chalcopyrite ZnSnAs2 (110), 10.3 Å film by DFT-HSE06 -> calculated smallest direct gap 1.069 eV; vs experiment: bulk ZnSnAs2 (I-42d): band gap 0.75 eV